Computed values

Bi3La4Te (P2/c) by HISS -> volume 35.9 Å³ per atom
D019 Ir3W by r2SCAN meta-GGA -> volume 14.5 Å³ per atom [observed: volume = 14.35 Å³/atom (diffraction)]
InGa2B2Sb5 (R3m) by MACE-MPA-0 (machine-learned potential) -> volume 26.1 Å³ per atom
Bi4La3Pt3 (I-43d), (001) plane strained biaxially by +2% by DFT (PBEsol) -> volume 26.3 Å³ per atom
stillwellite-type BCaO5P by MACE-MPA-0 (machine-learned potential) -> volume 11.0 Å³ per atom [observed: volume = 10.65 Å³/atom (diffraction)]
ScTe3 (Cmcm) by r²SCAN+D3(BJ) -> volume 27.9 Å³ per atom
Hg2LiTe4Tl (I-42m) by r²SCANh -> volume 34.5 Å³ per atom
AlCr4N3 (P63/mmc) by DFT (PBEsol) -> volume 9.7 Å³ per atom
AuCo4Cu5Hf6 (Amm2), -1.6% [001] uniaxial strain by DFT (PBEsol) -> volume 15.1 Å³ per atom
SrMnWO6 (P312) by DFT (PBEsol) -> volume 13.2 Å³ per atom
F6WY (Fm-3m), (001) plane strained biaxially by +0.5% by r2SCAN meta-GGA -> volume 18.9 Å³ per atom
CaFeGeO6Sr (F-43m) by BEEF-vdW -> volume 11.5 Å³ per atom
BiCd2GeP3Si (P1) by DFT (PBEsol) -> volume 24.0 Å³ per atom
Cu2CdGeS4 (Aem2) by r2SCAN meta-GGA -> volume 19.9 Å³ per atom [observed: Cu2CdGeS4 (Pmn21): volume = 19.85 Å³/atom (diffraction)]
Co6PdPt (P4/mmm) by EAM (force field) -> volume 12.1 Å³ per atom
AgPdSr2 (P4/mmm) by SCAN -> volume 27.1 Å³ per atom
Ba2MoNbO6 (Fm-3m) by r2SCAN meta-GGA (remark: not the ground state; doubtful) -> volume 13.8 Å³ per atom
Cu5NiPd3 (Imm2) by EAM (force field) -> volume 12.9 Å³ per atom
AgAl2Ba2O6 (C2/m) by r2SCAN meta-GGA -> volume 17.0 Å³ per atom
Al4As5In2Sb (P3m1), (0001) plane strained biaxially by +0.5% by DFT (PBEsol) -> volume 25.8 Å³ per atom
Pd2PtSe3Te3 (R3) by r²SCAN+rVV10 -> volume 22.3 Å³ per atom
NSnTi2 (P63/mmc), (0001) plane strained biaxially by +1% by DFT (PBEsol) -> volume 14.4 Å³ per atom
Se2Si (Ibam) by HSE06+D3 -> volume 30.0 Å³ per atom [observed: volume = 28.25 Å³/atom (diffraction)]
GeN8Si4Sn (Pm) by PET-MAD-S 1.6+D3(BJ) (machine-learned potential) -> volume 11.5 Å³ per atom